DFT results

At the DFT-LDA level, rhombohedral Al$_4$C$_2$Ge [R3m] (at p = 9 GPa) (remark: doubtful: the k-mesh, or the interpolation on it, may be too coarse) shows an electronic DOS g(E$_F$) of 0.365 states/eV per atom.
According to DFT (PBE), PdNi [R-3m] (+0.75% biaxial strain in the (0001) plane) has an electronic DOS g(E$_F$) of 1.631 states/eV per atom, a Fermi velocity averaged over the Fermi surface of 2.843 10⁵ m/s, a spin polarisation in the vicinity of the Fermi level of -82.56 %, a highest spin moment of any atom of 0.862 Bohr magnetons, an E(ε) − E(0) of 1.418 meV/atom and a mean in-plane stress σ$_∥$ (positive = tensile) of 2.332 GPa.
According to r2SCAN meta-GGA, β-BaZn$_2$As$_2$ has an electronic DOS g(E$_F$) of 0.012 states/eV per atom.
At the DFT (PBEsol) level, rock-salt scandium antimonide [Fm-3m] shows an electronic DOS g(E$_F$) of 0.176 states/eV per atom, a Fermi velocity averaged over the Fermi surface of 6.872 10⁵ m/s, a G$_{VRH}$ of 37.90 GPa, a Hill Young's modulus E$_H$ of 96.83 GPa, a C$_{11}$ of 170.6 GPa and a C$_{12}$ of 23.44 GPa.
At the r2SCAN meta-GGA level, cubic zirconium monochloride [F-43m] shows an electronic DOS g(E$_F$) of 1.671 states/eV per atom.
At the DFT (PBE) level, Fe4Ni [C2/m] (+3% biaxial strain in the (100) plane, other dimensions held) shows an electronic DOS g(E$_F$) of 0.892 states/eV per atom, a spin polarisation in the vicinity of the Fermi level of -62.64 %, a highest spin moment of any atom of 2.660 Bohr magnetons, an E(ε) − E(0) of 20.39 meV/atom and a mean in-plane stress σ$_∥$ (positive = tensile) of 8.839 GPa.
At the DFT (PBEsol) level, orthorhombic TiTa [Cmmm] (under uniaxial strain of -0.8% in the [100] direction) shows an electronic DOS g(E$_F$) of 1.708 states/eV per atom, a Fermi velocity averaged over the Fermi surface of 3.728 10⁵ m/s, an E(ε) − E(0) of 0.228 meV/atom and a uniaxial stress σ (positive in tension) of -0.724 GPa.
According to r2SCAN meta-GGA, cubic Ni$_2$AuSn [Fm-3m] has an electronic DOS g(E$_F$) of 0.496 states/eV per atom, a Fermi velocity averaged over the Fermi surface of 7.189 10⁵ m/s, a G$_{VRH}$ of 29.28 GPa, a Hill Young's modulus E$_H$ of 82.98 GPa, a C$_{11}$ of 175.2 GPa and a C$_{12}$ of 161.9 GPa.
According to r2SCAN meta-GGA, Si7C [P3m1] (-0.8% uniaxial strain along [11-20]) has an electronic DOS g(E$_F$) of 0.061 states/eV per atom.
At the DFT (PBE) level, CuPdAgIn [F-43m] shows an electronic DOS g(E$_F$) of 0.340 states/eV per atom and a Fermi velocity averaged over the Fermi surface of 10.85 10⁵ m/s.
At the DFT (PBE) level, MoNbTe4 [P-6m2] shows an electronic DOS g(E$_F$) of 0.580 states/eV per atom.
According to r2SCAN meta-GGA, PdPtGeSi [Pm] (at 10 GPa) has an electronic DOS g(E$_F$) of 0.227 states/eV per atom.
According to WC, fcc nickel has an electronic DOS g(E$_F$) of 1.742 states/eV per atom, a Fermi velocity averaged over the Fermi surface of 2.825 10⁵ m/s, a spin polarisation in the vicinity of the Fermi level of -79.88 % and a highest spin moment of any atom of 0.653 Bohr magnetons. In experiments on Ni (Fm-3m), the ordered moment is 0.6 μB (for Ni, reduced to saturation at 0 K).
At the DFT (PBEsol) level, trigonal VWSb$_2$ [P-3m1] shows an electronic DOS g(E$_F$) of 0.951 states/eV per atom, a spin polarisation in the vicinity of the Fermi level of -42.78 % and a highest spin moment of any atom of 1.450 Bohr magnetons.
At the r2SCAN meta-GGA level, rhombohedral Zr$_3$N [R-3c] (-1.5% isotropic strain within the (0001) plane) shows an electronic DOS g(E$_F$) of 0.783 states/eV per atom, an E(ε) − E(0) of 6.912 meV/atom and a mean in-plane stress σ$_∥$ (positive = tensile) of -4.045 GPa.
According to DFT-LDA, L12 Pt$_3$In [Pm-3m] (+0.8% isotropic strain within the (111) plane) has an electronic DOS g(E$_F$) of 0.794 states/eV per atom, a Fermi velocity averaged over the Fermi surface of 3.891 10⁵ m/s, an E(ε) − E(0) of 2.305 meV/atom and a mean in-plane stress σ$_∥$ (positive = tensile) of 2.885 GPa.